Simulation summary

[DFT-PBEsol] monoclinic TaNb₅As₂P₄ (Cm, #8), Oᵢ⁰ center, 36-site supercell, all Δμ = 0 relative to the elemental phases: E_form = -1.58 eV
[DFT-PBEsol] benitoite-type BaSi₄O₉, Re_Si center (4-fold site), 1 out of 8: total spin magnetic moment of the cell = 1 μ_B, max. atomic spin moment ms = 0.484 μ_B
[DFT-r2SCAN] (1 1 0) cubic NbW₂Mo surface (Fm3̄m, #225), 9.0 Å thick: mean NN distance = 2.686 Å, slab thickness d between the centres of the outermost atoms = 6.844 Å, minimum nearest-neighbour distance = 2.669 Å
[BEEF-vdW] MgLu2Ge2 (P4/mbm), (100) surface, 14.1 Å film: work function Φ = 3.42 eV
[DFT-HSE06] LaCu4Ga (F-43m): calculated largest spacing between adjacent energy levels near the Fermi level = 0.406 eV, calculated energy gap between occupied and unoccupied states = 0.406 eV
[DFT-r2SCAN] Sc2S2Se (Immm), Br substituting for Se, 1 in 7 (remark: doubtful): ΔE_sub = 0.14 eV
[DFT-HSE06] monoclinic Mo₇Ag (C2/m, #12), Li_Ag center, 1 out of 4: ΔE_sub = -0.59 eV
[DFT-r2SCAN] tetragonal La₂Pd₂Ge (P4/mbm, #127): a = 7.646 Å, cell parameter along the c axis = 4.017 Å, mass density = 7.966 g cm⁻³, mean NN distance = 2.846 Å, minimum nearest-neighbour distance = 2.742 Å
[DFT-r2SCAN] Pd2Au12AlIn (Cmmm): calculated electronic band gap = 0.00 eV
[DFT-r2SCAN] NbRu4CuAl4 (Amm2): electronic DOS in a window of about ±0.2 eV centered on the Fermi energy = 0.316 states/eV per atom
[DFT (LDA)] stannite Cu2CdSnSe4 (I-42m), Mn substituting for Cu, 6.25% Mn (remark: doubtful: the moment doesn't fit the electron count, so bands are partly filled on this k-mesh): total spin magnetic moment of the cell = 4.759 μ_B, max. atomic spin moment ms = 4.538 μ_B
[DFT-HSE06] Ti2NiAl (I4/mmm), (100) surface, 10.3 Å film: work function Φ = 4.10 eV
[PET-OMAD-S (machine-learned potential)] orthorhombic Hf₄Zr₂GaBi₂ (Amm2, #38): bulk modulus = 106 GPa
[DFT-PBEsol] orthorhombic IrIn₃ (Cmcm, #63), Hg_In center (3-fold site), 1 out of 18: ΔE_sub = 0.39 eV
[DFT-r2SCAN] orthorhombic W₂Ir₅Pt (Amm2, #38), V_W⁰ center (site 2 of 2), 32-site supercell, all Δμ = 0 relative to the elemental phases: E_form = 1.86 eV
[r²SCAN+SOC] TaNb2MoS8 (Pmm2): electronic DOS in a window of about ±0.4 eV centered on the Fermi energy = 0.529 states/eV per atom
[r²SCAN+rVV10] monoclinic Cs₂CaCd₂S₄ (C2/m, #12), Cuᵢ⁰ center, 36-site supercell, all Δμ = 0 relative to the elemental phases: E_form = 2.25 eV
[SCAN] orthorhombic SrCa₄Bi₂O₂ (Pmm2, #25): effective mass of electrons = 0.17 m_0
[DFT-PBEsol] Ti₂AlC MAX phase (P6₃/mmc, #194), Au_Ti center, 1 out of 16: electronic DOS in a window of about ±0.4 eV centered on the Fermi energy = 0.487 states/eV per atom
[DFT-PBEsol] Cs2NaScH6 (Fm-3m), (110) surface, 9.4 Å film: conduction band minimum below the vacuum level = 2.48 eV
[DFT-r2SCAN] Fe3IrSi4 (R3), Ge substituting for Si (next to 6 Fe, 1 Ir and 6 Si), 1 in 16: electronic DOS in a window of about ±0.4 eV centered on the Fermi energy = 0.462 states/eV per atom, spin polarisation of the electronic states near the Fermi level = -51.15 %, total spin magnetic moment of the cell = 12.44 μ_B
[r²SCAN+D3(BJ)] rhombohedral PtSe₂ (R3̄m, #166), two-dimensional (2D) nanosheet, layer number N = 1: ionization potential (IP) = 5.93 eV
[DFT-PBEsol] cubic VPd₃ (Pm3̄m, #221): shear modulus (VRH average) = 97.90 GPa, modulus of elasticity (Hill average) = 254.6 GPa, C11 = 300.5 GPa, C12 = 168.5 GPa, C44 = 127.5 GPa, max. atomic spin moment ms = 1.309 μ_B; vs experiment: VPd3 (I4/mmm): shear modulus 75.5 GPa (ultrasonic sound velocities at 10 MHz)
[DFT-HSE06] Ga3NPAs (Imm2), (100) surface, 5.5 Å film: calculated smallest valence-to-conduction band gap at the same k-point = 0.633 eV
[r²SCAN+rVV10+SOC] LaTl5S4 (C2/m): calculated smallest valence-to-conduction band gap at the same k-point = 1.577 eV
[MGGAC] (1 1 0) cubic TaNi₂Al surface (Fm3̄m, #225), 8.4 Å thick: work function Φ = 4.60 eV
[DFT-HSE06] chalcopyrite CdSiAs₂ (I4̄2d, #122), Fe_Si center, Fe doping level: 10%: calculated largest spacing between adjacent energy levels near the Fermi level = 0.978 eV, calculated energy gap between occupied and unoccupied states = 0.000 eV, total spin magnetic moment of the cell = 4 μ_B, max. atomic spin moment ms = 3.670 μ_B; vs experiment: undoped CdSiAs2 (chalcopyrite, I-42d): band gap 1.55 eV
[PBEsol+DMFT] tetragonal Rh₄NiZnIn₂ (P4/mmm, #123), Sn_In center (site 2 of 2), Sn doping level: 25%: max. long-lived d moment (PM state) = 0.786 μ_B, largest instantaneous d-shell magnetic moment = 1.142 μ_B
[DFT-HSE06] Pt4Cu5 (I4/mmm), (001) surface, 3.8 Å film: electronic DOS in a window of about ±0.2 eV centered on the Fermi energy = 0.514 states/eV per atom
[BEEF-vdW] cubic LaRh₄Hg (F4̄3m, #216): electronic DOS in a window of about ±0.4 eV centered on the Fermi energy = 1.370 states/eV per atom
[DFT-PBEsol] (112̄0) rhombohedral Ti₂TaNbC₃ surface (R3m, #160), 6.2 Å thick: electronic DOS in a window of about ±0.2 eV centered on the Fermi energy = 0.679 states/eV per atom
[DFT-PBEsol] cubic YbIr (Pm3̄m, #221) (remark: doubtful): electronic DOS in a window of about ±0.2 eV centered on the Fermi energy = 4.250 states/eV per atom